Simulation summary

r2SCAN+rVV10 run on ZrInB (P3̄m1) finished: ΔHf = -0.63 eV atom⁻¹
r²SCAN run on BeNi7Se15S (Cm) finished: maximum on-site magnetic moment = 1.21 μB, volume magnetization μ0M = 0.00 T
r²SCAN run on Zn₃PdO₄ (P4₂/mmc) finished: incompressibility = 157 GPa
r²SCAN run on Nd2Ir2O7 (R-3) (remark: 4f levels left out) finished: calculated band gap = 0.25 eV; vs measured: Nd2Ir2O7 (pyrochlore, Fd-3m): band gap 0.04 eV (5 K, optical conductivity)
r²SCAN run on V₅B₆ (I4₁/amd) finished: calculated band gap = 0.00 eV
r²SCAN run on TlAlO₂ (R32) finished: density = 7.36 g/cm^3, energy relative to competing phases = -13 meV per atom, E_coh per atom = 5.17 eV atom⁻¹
r2SCAN+rVV10 run on NiTe₃(113̄) surface (C2/m), treated as non-magnetic finished: electron work function = 4.77 eV
r2SCAN+U run on Mg3CdV4F16 (Cmm2), (100) surface finished: surface energy per unit area = 0.70 J/m²
r²SCAN run on FePt2Cd (I4/mmm) finished: maximum on-site magnetic moment = 3.48 μB, volume magnetization μ0M = 0.74 T, unsigned degree of spin polarisation at EF = 4 %, energy of the lowest non-ferromagnetic order relative to the ferromagnetic state = 94 meV per magnetic atom
r2SCAN+U+rVV10 run on CuSeO₄ (copper selenate) (Pnma) finished: cell volume per atom = 12.1 Å³/atom
r²SCAN run on NiSn(110) surface (C2/m), treated as non-magnetic finished: electron work function = 4.54 eV
r2SCAN+rVV10 run on Sn₂(OH)Cl₂F₃ (C2/m) finished: density = 4.00 g/cm^3, energy relative to competing phases = 11 meV per atom, E_coh per atom = 3.83 eV atom⁻¹
r2SCAN+rVV10 run on MgGa₂Te₄ (R3̄m) finished: density = 5.21 g/cm^3, energy relative to competing phases = 27 meV per atom, E_coh per atom = 3.10 eV atom⁻¹
OFR2 run on L10 NiPt (P4/mmm) finished: density = 16.32 g/cm^3, N(EF) = 1.17 per eV per atom
r2SCAN+rVV10 run on Sr₂P₂S₆ (P2₁/c) finished: shear modulus = 18 GPa, Young's modulus (Y) = 46 GPa
r2SCAN+rVV10 run on Na2ScInS4 (P2/m), (10-1) surface finished: surface energy per unit area = 0.51 J/m²
r2SCAN+U run on MnFeMoSb₂(PO₄)₆ (R3) finished: ΔHf = -2.23 eV atom⁻¹
r²SCAN run on CoV(BO₃)₂(101̄4) surface (R3̄), on: anion finished: H adsorption energy at an anion site = -1.21 eV
HSE06 run on CeZnV₂O₈ (C2/m) finished: calculated band gap = 3.57 eV
HSEsol run on AuGaO₂ (R3̄m) finished: calculated band gap = 1.09 eV
r²SCAN run on Ag₁₃Sb₁₂O₃₇ (R3) finished: ΔHf = -1.08 eV atom⁻¹
r²SCAN run on TiWMnCo₃Ge₃(010) surface (Pmn2₁) (remark: on (010), with the saddle 0.42 eV below the gas) finished: activation barrier Ea for dissociative adsorption of NH₃(g) calculated with the r2SCAN functional = 0.00 eV
PBEsol run on BaLaScRuSiO3 (P4/nmm) finished: ΔHf = -2.50 eV atom⁻¹
vdW-DF3-opt2 run on Tl₂Ge₅S₆ (P2₁) finished: calculated monolayer Eg,dir − Eg = 0.00 eV, depth of the highest occupied state below the vacuum level in an isolated layer = 4.00 eV, vacuum potential step across an isolated monolayer = 0.00 eV, calculated bandgap difference ΔEg (isolated layer minus bulk crystal) = 0.29 eV, 2D magnetization M2D of a freestanding layer = 0 μB per nm²